{"formula": "Ba₂SrSnSe₄", "sg": "P2/m", "xc": "r2SCAN+rVV10", "heat of formation [eV atom⁻¹]": -1.87}
{"formula": "EuThIr₄", "sg": "F-43m", "xc": "r2SCAN meta-GGA", "remark": "the magnetic order is undecided", "highest magnetic moment on any atom [μB]": 6.70, "μ_0M_s [T]": 0.71, "spin polarization ratio at the Fermi energy (absolute value) [%]": 55, "FM stabilisation energy against the most favourable competing order [meV per magnetic atom]": 3}
{"formula": "Li2BeP4O12", "sg": "P-421c", "xc": "HSE06 hybrid DFT", "average volume per atom [Å³ per atom]": 11.7}
{"formula": "CeCoCu", "sg": "Pnma", "xc": "r2SCAN meta-GGA", "heat of formation [eV atom⁻¹]": -0.13}
{"formula": "LiBa₂ScO₄", "sg": "Cmc2₁", "xc": "GGA-PBE", "calculated density [g/cm^3]": 4.74, "E_hull (compound itself excluded from the hull) [meV per atom]": 71, "cohesive energy per atom [eV atom⁻¹]": 5.43}
{"formula": "MoSi2-type OsAl₂", "xc": "r2SCAN+rVV10", "average volume per atom [Å³ per atom]": 13.7}
{"formula": "RbBaAgC₄", "sg": "I4mm", "xc": "r2SCAN meta-GGA", "average volume per atom [Å³ per atom]": 25.4}
{"formula": "beryllium chloride", "sg": "I2₁3", "lab value": "BeCl2 (Ibam): volume 22.58 Å³/atom (diffraction)", "xc": "r2SCAN0", "average volume per atom [Å³ per atom]": 26.5}